Computed values

We ran vdW-DF-cx on a sheet of MoSSe (+3% biaxial strain in its plane) and found that its lowest ω$_{opt}$(Γ) (< 0 if imaginary) is 196.1 cm-1.

When L12 Pt$_{3}$Ti (-1.2% biaxial strain in the (001) plane) is calculated with AM05, the lowest ω$_{opt}$(Γ) (< 0 if imaginary) is 104.5 cm-1.

We ran GFN1-xTB (tight binding) on In3PAs2 in I-4m2 and found that its lowest ω$_{opt}$(Γ) (< 0 if imaginary) is 23.64 cm-1.

We ran PBE on a sheet of C (+4.8% uniaxial strain in its plane, at right angles to a shortest lattice vector, other dimensions held) and found that its lowest ω$_{opt}$(Γ) (< 0 if imaginary) is 868.1 cm-1.

We ran SevenNet-l3i5 (machine-learned potential) on a sheet of InS and found that its lowest ω$_{opt}$(Γ) (< 0 if imaginary) is 35.33 cm-1.

When Cd$_{4}$SSe$_{2}$Te in P3m1, No. 156 is calculated with PET-OMat-S (machine-learned potential), the lowest ω$_{opt}$(Γ) (< 0 if imaginary) is 28.84 cm-1.

We ran MACE-MPA-0 (machine-learned potential) on ordered Sn$_{0.75}$Si$_{0.25}$O$_{2}$ in Immm, No. 71 and found that its lowest ω$_{opt}$(Γ) (< 0 if imaginary) is 102.7 cm-1.

When ordered Hf$_{0.5}$Zr$_{0.5}$Se$_{2}$ in C2/m, No. 12 is calculated with PET-OMat-S+D3(BJ) (machine-learned potential), the lowest ω$_{opt}$(Γ) (< 0 if imaginary) is 63.07 cm-1.

We ran PET-MAD-S 1.6 (machine-learned potential) on N$_{8}$SiZr$_{5}$ in R$\bar{3}$m, No. 166 and found that its lowest ω$_{opt}$(Γ) (< 0 if imaginary) is -133.8 cm-1.

When AgCu$_{2}$MoTi in I4mm, No. 107 is calculated with MACE-MPA-0 (machine-learned potential), the lowest ω$_{opt}$(Γ) (< 0 if imaginary) is 79.31 cm-1.

When Si$_{5}$Sn in P3m1, No. 156 (-1.2% biaxial strain in the (0001) plane) is calculated with r2SCAN, the lowest ω$_{opt}$(Γ) (< 0 if imaginary) is 70.95 cm-1.

When InAuO in Cmme is calculated with SevenNet-l3i5 (machine-learned potential) (remark: doubtful: it relaxed to a cell whose proportions differ from the given one's by over 8%), the lowest ω$_{opt}$(Γ) (< 0 if imaginary) is -30.03 cm-1.

We ran PBE+D3(BJ) on S$_{2}$Zr in P$\bar{3}$m1, No. 164 and found that its lowest ω$_{opt}$(Γ) (< 0 if imaginary) is 157.7 cm-1.

We ran MACE-MPA-0 (machine-learned potential) on Co$_{3}$Fe$_{3}$Mn$_{2}$ in Pmm2, No. 25 and found that its lowest ω$_{opt}$(Γ) (< 0 if imaginary) is 74.20 cm-1.

We ran CHGNet 0.3.0+D3(BJ) (machine-learned potential) on CdI2-type I$_{2}$Mg (-1.2% biaxial strain in the (0001) plane) and found that its lowest ω$_{opt}$(Γ) (< 0 if imaginary) is 64.91 cm-1.

When ordered Si$_{0.5}$Ge$_{0.25}$Sn$_{0.25}$ in P$\bar{4}$m2, No. 115 (-0.5% biaxial strain in the (110) plane) is calculated with r2SCAN, the lowest ω$_{opt}$(Γ) (< 0 if imaginary) is 85.58 cm-1.

When L10 HgPd (+4.5% biaxial strain in the (001) plane) is calculated with r2SCAN, the lowest ω$_{opt}$(Γ) (< 0 if imaginary) is 129.1 cm-1.

We ran r2SCAN on BaHf$_{3}$O$_{9}$Sr$_{2}$ in P$\bar{3}$m1, No. 164 and found that its lowest ω$_{opt}$(Γ) (< 0 if imaginary) is -110.8 cm-1.

When MgHgZn2S4 in P3m1 is calculated with MACE-MPA-0 (machine-learned potential), the lowest ω$_{opt}$(Γ) (< 0 if imaginary) is 30.70 cm-1.

We ran PET-MAD-S 1.6 (machine-learned potential) on ZnLa2P2Te in P-6m2 (+1.5% biaxial strain in the (0001) plane, other dimensions held) and found that its lowest ω$_{opt}$(Γ) (< 0 if imaginary) is 30.70 cm-1.

We ran PET-OMat-S (machine-learned potential) on CuGeSeTe in P4/mmm and found that its lowest ω$_{opt}$(Γ) (< 0 if imaginary) is -73.53 cm-1.

We ran PBE on trirutile MgO$_{6}$Sb$_{2}$ (+3% biaxial strain in the (001) plane, other dimensions held) and found that its lowest ω$_{opt}$(Γ) (< 0 if imaginary) is 102.6 cm-1.

When Hf$_{2}$N$_{5}$Nb$_{3}$ in R$\bar{3}$m, No. 166 is calculated with PET-MAD-S 1.6 (machine-learned potential), the lowest ω$_{opt}$(Γ) (< 0 if imaginary) is 78.35 cm-1.

When In5AlP4As2 in P3m1 is calculated with MACE-MPA-0 (machine-learned potential), the lowest ω$_{opt}$(Γ) (< 0 if imaginary) is 31.63 cm-1.

When AgBrClLi in P3m1, No. 156 is calculated with PET-OMAD-S (machine-learned potential), the lowest ω$_{opt}$(Γ) (< 0 if imaginary) is 38.75 cm-1.

We ran vdW-DF-C09 on MgAg2Cd in Fm-3m and found that its lowest ω$_{opt}$(Γ) (< 0 if imaginary) is 104.9 cm-1.

We ran Stillinger-Weber (force field) on CdHgSSe in R3m, No. 160 (+1.6% uniaxial strain along [0001]) and found that its lowest ω$_{opt}$(Γ) (< 0 if imaginary) is 64.46 cm-1.

We ran PBE on O$_{6}$Pb$_{2}$SnTi in P4mm, No. 99 and found that its lowest ω$_{opt}$(Γ) (< 0 if imaginary) is 30.35 cm-1.

We ran PET-OMat-S (machine-learned potential) on AlSb in Cmcm, No. 63 (-3% uniaxial strain along [010]) and found that its lowest ω$_{opt}$(Γ) (< 0 if imaginary) is 47.41 cm-1.

When MgPbS2 in R3m is calculated with PBEsol, the lowest ω$_{opt}$(Γ) (< 0 if imaginary) is 28.22 cm-1.

Experimentally, PbZr0.5Ti0.5O3 (alloy, P4mm) has a refractive index of 2.54 (film, ellipsometry at 633 nm). Experimentally, PbZr0.5Ti0.5O3 (perovskite, P4mm) has an electronic permittivity of 5.64 (film, spectroscopic ellipsometry). When O$_{6}$Pb$_{2}$TiZr in P4mm, No. 99 is calculated with PBEsol, the lowest ω$_{opt}$(Γ) (< 0 if imaginary) is -32.56 cm-1, the average electronic part of the relative permittivity is 6.732, the orientationally averaged refractive index in the long-wavelength limit is 2.595 and the birefringence n$_{∥}$ − n$_{⊥}$ relative to the optic axis is -0.081.

We ran PET-OMat-S (machine-learned potential) on H$_{2}$ThV$_{2}$ in P6/mmm, No. 191 and found that its lowest ω$_{opt}$(Γ) (< 0 if imaginary) is 170.9 cm-1.